DFT results

| Crystal | Symmetry | Case | Method | Remark | Result | lab value |
|---|---|---|---|---|---|---|
| pyrite-type GeN2 | Pa-3 | Cl substituting for Ge, 1 in 8 | TASK | - | calculated widest gap near the Fermi level 0.923 eV; calculated gap between filled and empty levels 0.000 eV | - |
| Al7P2As5 | #8 | neutral arsenic vacancy (site 4 of 5), 42-site supercell | DD-RSH-CAM | - | calculated widest gap near the Fermi level 0.924 eV; calculated gap between filled and empty levels 0.615 eV; net spin moment of the cell 1 μB; largest spin moment on one atom 0.098 μB | - |
| ordered CdSe0.25Te0.75 | #38 | gallium dopant on a cadmium site (next to 4 Te), 6.25% Ga substitution | DFT-r2SCAN | - | calculated widest gap near the Fermi level 0.866 eV; calculated gap between filled and empty levels 0.000 eV | - |
| ordered GaP0.25As0.5Sb0.25 | #38 | neutral gallium vacancy (next to 2 As, 1 P and 1 Sb), 32-site supercell | DFT-HSE06 | - | calculated widest gap near the Fermi level 0.296 eV; calculated gap between filled and empty levels 0.000 eV | - |
| LiLa2FeO6 | #148 | yttrium dopant on a lanthanum site, 1 of 8 replaced | GW (G0W0@HSE06) | not the ground state | calculated widest gap near the Fermi level 3.422 eV; calculated gap between filled and empty levels 3.422 eV | - |
| ordered Sc0.5In0.25Al0.25N | #99 | calcium dopant on a scandium site (site 2 of 2), 1 of 8 replaced | DD-RSH-CAM | - | calculated widest gap near the Fermi level 1.601 eV; calculated gap between filled and empty levels 0.000 eV | - |
| Li2Cu2TeO6 | C2/m | neutral Cu vacancy, 33-atom cell | DFT-r2SCAN | - | calculated widest gap near the Fermi level 1.058 eV; calculated gap between filled and empty levels 0.000 eV | - |
| K3TaSe2Po2 | #42 | tellurium dopant on a polonium site, 1 of 8 replaced | DFT-HSE06 | - | calculated widest gap near the Fermi level 2.021 eV; calculated gap between filled and empty levels 2.021 eV | - |
| Ag4TiSe4 | #121 | vanadium dopant on a titanium site, 1 of 4 replaced | DFT-HSE06 | - | calculated widest gap near the Fermi level 1.438 eV; calculated gap between filled and empty levels 1.438 eV; net spin moment of the cell 1 μB; largest spin moment on one atom 1.218 μB | - |
| alpha-Si3N4 | P31c | Nb substituting for Si (site 2 of 2), 1 in 24 | GW (G0W0@r2SCAN) | - | calculated widest gap near the Fermi level 2.719 eV; calculated gap between filled and empty levels 1.974 eV | undoped Si3N4 (P31c): optical gap = 5.6 eV (powder, diffuse reflectance edge) |
| Cd6S5Se | P2/m | - | DFT-HSE06 | - | calculated widest gap near the Fermi level 0.845 eV; calculated gap between filled and empty levels 0.845 eV | - |
| Al4As3Sb | I-42m | P substituting for As (site 1 of 2), 1 in 15 | DFT-HSE06 | - | calculated widest gap near the Fermi level 1.774 eV; calculated gap between filled and empty levels 1.774 eV | - |
| Rb2Li2ThO4 | #12 | - | DFT (LDA) | - | calculated widest gap near the Fermi level 3.462 eV; calculated gap between filled and empty levels 3.462 eV | - |
| ordered W0.5Mo0.5S1.5Se0.5 | #26 | bromine dopant on a sulfur site (site 3 of 3), 1 of 12 replaced | HSE06+D3(BJ) | - | calculated widest gap near the Fermi level 0.910 eV; calculated gap between filled and empty levels 0.000 eV | - |
| Zr2Sn3S10 | #164 | neutral tin vacancy (site 2 of 2), 45-site supercell | DD-RSH-CAM | - | calculated widest gap near the Fermi level 0.901 eV; calculated gap between filled and empty levels 0.901 eV | - |
| BaWO4 | #15 | platinum dopant on a tungsten site, 1 of 4 replaced | optB88-vdW | doubtful | calculated widest gap near the Fermi level 1.901 eV | - |